Simulation summary

compound & symmetry & system & experiment & method & remark & result \\
\hline
trigonal BeZnSeTe & P3m1, trigonal & at 1.5 GPa & - & HSE & - & calculated minimum direct band gap 2.376 eV \\
PbZn2CdSe2Te2 & Cm & - & - & HSE & - & calculated minimum direct band gap 2.080 eV \\
tetragonal ZnTe (zinc telluride) & P4_2/mnm, tetragonal & - & ZnTe (F-43m): band gap 2.39 eV (2 K) & PBEsol0 & - & calculated minimum direct band gap 3.012 eV \\
orthorhombic ordered In0.75Ga0.25Te & Cmcm, orthorhombic & - & - & TPSS & doubtful: the gap is so narrow that the bands may be crossed or inverted & calculated minimum direct band gap 0.106 eV \\
monoclinic ordered ZnSnAs1.5Sb0.5 & C2, monoclinic & -2.4% biaxial strain in the (001) plane & - & r²SCAN & - & calculated minimum direct band gap 0.183 eV \\
In3Al2N5 & I-4m2 & - & Al0.40In0.60N (alloy, P63mc): optical gap 2.3 eV (film, 298 K, apparent gap, high residual carrier concentration, optical transmittance) & MS-PBEl & - & calculated minimum direct band gap 0.552 eV \\
trigonal yttrium scandium indium nitride YSc3In2N6 & P3m1, trigonal & +4.5% biaxial strain in the (10-10) plane, other dimensions held & - & optB86b-vdW & - & calculated minimum direct band gap 0.890 eV \\
monoclinic ordered AgAlS0.5Se1.5 & C2, monoclinic & +1.2% uniaxial strain along [100] & - & HSE & - & calculated minimum direct band gap 2.487 eV \\
tetragonal YOBr (yttrium oxide bromide) & P4/nmm, tetragonal & on the lattice of LaOBr & - & GW (G₀W₀@r²SCAN) & - & calculated minimum direct band gap 5.838 eV \\
monoclinic ZrSSe & P2_1/m, monoclinic & +0.75% biaxial strain in the (100) plane & - & HSE06+D3 & - & calculated minimum direct band gap 1.685 eV; elastic strain energy 1.301 meV/atom; avg. in-plane stress (+ = tension) 1.064 GPa \\
stannite CZGeS & I-42m, tetragonal & -1.5% biaxial strain in the (001) plane, other dimensions held & unstrained Cu2ZnGeS4 (stannite, I-42m): band gap 2.25 eV (300 K, direct) & GLLB-SC & - & calculated minimum direct band gap 1.732 eV \\
monoclinic SrPbC4N4S4 & C2, monoclinic & on the lattice of BaPbC4N4S4 & - & r²SCAN & - & calculated minimum direct band gap 3.298 eV \\
monoclinic Mg2BN2Cl & C2/c, monoclinic & - & - & HSE & - & calculated minimum direct band gap 5.230 eV \\
PSe2S3F & P1 & - & - & HSE06+D3(BJ) & - & calculated minimum direct band gap 2.248 eV; orientationally averaged effective hole mass (harmonic average) 0.556 m_e \\
triclinic SbI3Br2Cl6 & P-1, triclinic & at 4.5 GPa & - & HSE06+D3(BJ) & - & calculated minimum direct band gap 1.982 eV \\
monoclinic ordered Sc0.25In0.25Al0.5N & P2/m, monoclinic & -1% biaxial strain in the (001) plane & - & GGA-PBEsol & - & calculated minimum direct band gap 1.909 eV \\